Task: estimate the r2SCAN+D3(BJ) result for a sheet of WSTe (space group Pm) (1 layer).
Answer: calculated smallest direct gap 1.371 eV

Q: What does HSE06 give for the (010) surface of LiAlSe2 (space group Pna21) (16.5 Å film)?
A: The calculated smallest direct gap is 4.018 eV.
Measurements on bulk LiAlSe2 (Pna21) find a band gap of 3.6 eV (powder, optical band gap).

Task: estimate the HSE06 result for delafossite CuAlO₂(112̄0) (space group R3̄m) (slab thickness = 8.5 Å).
Answer: calculated smallest direct gap 3.059 eV

Q: What does HISS give for Fr₂NaInF₆(110) (space group Fm3̄m) (slab thickness = 9.5 Å)?
A: The calculated smallest direct gap is 7.756 eV.